Computed values

| compound | symmetry | system | observed | theory | remark | result |
|---|---|---|---|---|---|---|
| CoCu3La4 | Pmm2, No. 25 | - | - | r2SCAN+rVV10 | - | average vacancy-set energy 0.93 eV |
| BiSc6Se3 | P21/m, No. 11 | - | - | DFT (r2SCAN) | - | modulus of rigidity 32 GPa; Young's modulus 83 GPa |
| As16Mg8Sn7Ti | I-4, No. 82 | - | - | HSEsol | - | V/N 26.7 Å^3/atom |
| Ba5SrTa36O96 | C2 | - | - | hybrid DFT (HSE06) | - | computed Eg^SOC 3.79 eV |
| ScNi3B2 | Imma | - | - | DFT (r2SCAN) | - | K0 220 GPa |
| Cd2GeP4Sn | I-4, No. 82 | - | - | DFT (r2SCAN) | - | V/N 24.0 Å^3/atom |
| 4H hexagonal perovskite BaO3Rh | - | (10-10) facet | - | DFT (r2SCAN) | - | surface energy σ 0.93 J m-2 |
| Al2CS | Pna21, No. 33 | (001) facet | - | DFT (r2SCAN) | may be polar | surface energy σ 1.55 J m-2 |
| Ti2N2F | I4/mmm | (001) surface | - | RPBE | - | RPBE adsorption energy of O 0.785 eV |
| O6Sn2Zr | P-31m, No. 162 | Cu at an interstitial site | - | r2SCAN, against HSE06's band edges | - | donor level below the CBM 0.92 eV; energy separation between the deepest defect level and the nearest band edge 1.84 eV; acceptor ionisation energy (EA − EV) 4.09 eV |
| ZrMoN | P4/nmm | (001) surface | - | DFT (r2SCAN) | on (001), nearest to N and Zr | kinetic barrier to dissociation of surface-bound NH3 with the r2SCAN meta-GGA 0.89 eV; energy barrier for dissociating gaseous NH3 on the surface (r²SCAN) 0.15 eV; energy of dissociatively adsorbed NH3 with adjacent fragments, using the r²SCAN functional 0.07 eV; r2SCAN transition-state energy for NH3 dissociation 0.149 eV |
| AuHoSTe | P3m1, No. 156 | (11-20) facet, atoms: as cut | - | HSE06, with the vacuum from r2SCAN+rVV10 | 4f levels left out | ionization energy (HSE06) 4.08 eV; depth of the HSE06 conduction band minimum below the vacuum level 2.45 eV |
| LuMoO4 | C2/c, No. 15 | - | - | hybrid DFT (HSE06) | - | maximum magnetic moment on an individual atom 0.46 μB; magnetization 0.00 T; energy change from FM to the most stable non-FM ordering -4 meV per magnetic atom |
| IrSiTe | Pbca, No. 61 | - | - | the study of doping limits (r2SCAN, against HSE06's band edges) | - | n-type pinning energy below the CBM -0.95 eV; E_pin(p-type) − E_VBM 0.03 eV |
| TeSe4 | Cc | - | Te0.2Se0.8 (alloy, P3121): band gap = 1.53 eV (film, transmittance and reflectance) | hybrid DFT (HSE06) | - | computed band gap Eg 1.23 eV |
| scheelite-type BaO4W | I41/a, No. 88 | - | - | TASK | - | computed min. direct gap minus Eg (TASK mGGA) 0.02 eV |
| BeSnAsP | Cc | Bi on Sn's site | - | the study of a defect (r2SCAN, against HSE06's band edges) | - | E_form (mid-gap Fermi level, growth conditions favoring the defect) 1.56 eV |
| witherite (BaCO3) | Pnma | - | - | hybrid DFT (HSE06) | - | computed min. direct gap 6.27 eV |
| GaGe3Pd4 | Cm, No. 8 | (31-1) facet | - | DFT (r2SCAN) | - | surface energy σ 0.93 J m-2 |
| La3SbO7 | Cmcm | (101) surface | - | r2SCAN+rVV10 | - | electron affinity (semilocal DFT) 2.36 eV; semilocal ionization energy 6.02 eV |
| Si4V3Zr2 | Pnma, No. 62 | - | - | DFT (r2SCAN) | - | crystallographic density Dx 5.55 g/cc; decomposition energy (negative if stable) 10 meV/atom; energy of cohesion 5.72 eV/atom; electronic density of states at the Fermi level N(EF) 0.52 per eV per atom |
| Zr5Ge4 | P41212 | (210) surface | - | DFT (r2SCAN) | - | surface energy σ 1.77 J m-2 |
| Hf3O8Sn | P-1, No. 2 | (11-2) facet, against: GaAs | - | DFT (r2SCAN) | - | semilocal ionization energy 7.13 eV; electron affinity (semilocal DFT) 3.20 eV |
| BiRuSb14Te24 | Cm, No. 8 | - | - | r2SCAN+rVV10 | - | modulus of rigidity 18 GPa; Young's modulus 46 GPa |